We ran PET-MAD-S 1.6 (machine-learned potential) on Ag2GaSn intermetallic (P-6m2) and found that its lowest optical phonon at the zone centre (negative if imaginary) is 39.12 cm⁻¹. We ran PET-OMat-S (machine-learned potential) on MgSn3O4 (Pm) and found that its volume is 20.3 Å³ per atom. When RhCo (P-6m2) is calculated with rVV10, the magnetic moment is 1.25 μB per atom. We ran SevenNet-l3i5+D3(BJ) (machine-learned potential) on the lead strontium hafnium oxide PbSrHf2O6 (P4/mmm) and found that its volume is 14.1 Å³ per atom. We ran PBE+D3(BJ) on ordered In0.5Ga0.5Se0.75Te0.25 (P3m1) (+2.25% shear deformation between [11-20] and [1-100]) and found that its energy relative to the unstrained cell is 0.874 meV/atom and its shear stress is 0.494 GPa. When TiV3Co4Si4 (Pm) (-0.8% uniaxial strain along [100]) is calculated with revTPSS, the density of states within about 0.4 eV of the Fermi level is 0.722 states/eV per atom. We ran PBE+U on the cesium chromium niobium oxide CsCrNb2O7 (Pmc2_1) and found that its volume is 14.7 Å³ per atom. We ran DFT-PBE on the vanadium chromium oxide V3CrO8 (C2/m) and found that its formation energy is -2.27 eV per atom. We ran DFT (r2SCAN) on PtIr2Al6 intermetallic (Pmmm) (biaxially strained by +0.5% in the (001) plane) and found that its density of states within about 0.2 eV of the Fermi level is 0.374 states/eV per atom. When scandium aluminate (R3c) (biaxially strained by +3% in the (0001) plane) is calculated with rigid-ion Morse (force field) (remark: without LO-TO splitting), the highest zone-center phonon is 792 cm⁻¹. We ran WC on face-centered cubic palladium and found that its density of states at the Fermi level is 2.434 states/eV per atom, its mean Fermi velocity is 2.643 10⁵ m/s, its shear modulus (Hill average) is 56.40 GPa, its Young's modulus (Hill average) is 155.3 GPa, its elastic constant C11 is 249.7 GPa and its elastic constant C12 is 191.2 GPa. As measured, it has a shear modulus of 50 GPa (fcc, 298 K, annealed), a Young's modulus of 121 GPa, a C11 of 227.1 GPa (cubic, single crystal) and a C12 of 176 GPa (cubic, single crystal). When the potassium silver gallium fluoride K2AgGaF6 (Fm-3m) is calculated with CHGNet 0.3.0 (machine-learned potential), the volume is 16.4 Å³ per atom. We ran DFT-PBEsol on MgCr2O4 (Fd-3m) (remark: not the ground state) and found that its volume is 10.3 Å³ per atom. When MgCr2O4 (Fd-3m) is measured, the volume is 10.33 Å³/atom (diffraction). When the cadmium tin telluride Cd3SnTe4 (P4/mmm) is calculated with PET-OMAD-S (machine-learned potential), the volume is 27.9 Å³ per atom. We ran MACE-MPA-0 (machine-learned potential) on the titanium niobium aluminum carbide Ti3Nb3Al2C4 (P3m1) and found that its formation energy is -0.71 eV per atom. When PbGe2Se3 (P-3m1) (+0.8% biaxial strain in the (0001) plane) is calculated with DFT (LDA), the energy relative to the unstrained cell is 0.963 meV/atom and the mean in-plane stress, positive in tension is 0.835 GPa. When monoclinic hafnium oxide is calculated with DFT (LDA), the calculated smallest direct gap is 4.029 eV. When it is measured, the smallest direct gap is 5.61 eV (monoclinic, powder, 300 K, diffuse reflectance). When the indium aluminum oxide InAlO3 (Cc) (+1.5% uniaxial strain parallel to [010]) is calculated with PBE+D3 (remark: doubtful), the hole mass (harmonic mean over directions) is 8.120 m_e. We ran PW91 on WMoN2 (P-3m1) (-1.5% biaxial strain in the (0001) plane) and found that its calculated band gap is 0.00 eV. When ScAlN2 (R-3m) (on the lattice of InAlN2) is calculated with DFT (LDA), the elastic constant C33 is 453.8 GPa, the elastic constant C44 is 97.61 GPa, the Poisson's ratio (Hill average) is 0.222, the longitudinal speed of sound in a polycrystal is 9.063 km/s, the transverse speed of sound in a polycrystal is 5.421 km/s and the elastic Debye temperature is 822.4 K. When AsCd2Cl (R3m) is calculated with SevenNet-l3i5+D3(BJ) (machine-learned potential) (remark: doubtful: the cell is unstable against strain in DFT), the bulk modulus is 33 GPa. When Co3Ge2RuSi2 (Cm) (biaxially strained by -1% in the (001) plane) is calculated with DFT-PBEsol, the longest distance from Ge to its first shell of neighbours is 2.907 Å and the strain normal to the (001) plane is 0.755 %. When ordered Zn0.5Hg0.5S0.5Se0.5 (R3m) (+1% uniaxial strain parallel to [11-20]) is calculated with HSE06@PBE, the calculated smallest direct gap is 1.194 eV. When a nanosheet of AsBiSe2Te (biaxially strained in plane by +2%) is calculated with HSE03 (remark: doubtful), the ionization energy is 6.29 eV. When ordered Si0.5Ge2.5Sb4 (Pm) is calculated with DFT-PBE, the formation energy is 0.24 eV per atom. We ran PBE+U on CrCu2GeO5 (P4/nmm) and found that its largest spin moment on one atom is 2.900 μB. When cesium silver bismuth bromide double perovskite is calculated with PET-OMat-S (machine-learned potential), the bulk modulus is 21 GPa. Measurements on it find a bulk modulus of 27.3 GPa. When cesium hexachlorogermanate (Fm-3m) (biaxially strained by -0.75% in the (001) plane) is calculated with DFT-PBEsol, the calculated band gap is 2.13 eV. When the lanthanum bismuth iron oxide LaBiFe2O6 (R32) (FM state) is calculated with DFT-PBEsol, the volume is 11.2 Å³ per atom. We ran SevenNet-l3i5 (machine-learned potential) on γ-stannous fluoride and found that its volume is 19.1 Å³ per atom. In experiments on SnF2 (P212121), the volume is 18.11 Å³/atom (diffraction). We ran DFT (LDA) on TiWZn6 intermetallic (P4/mmm) (+3% biaxial strain in (001), no Poisson relaxation) and found that its density of states within about 0.2 eV of the Fermi level is 0.383 states/eV per atom and its mean in-plane stress, positive in tension is 8.859 GPa. We ran rSCAN on tin dioxide (P6_222) and found that its calculated band gap is 2.59 eV. Experiment gives SnO2 (rutile, P42/mnm) a band gap of 3.7 eV.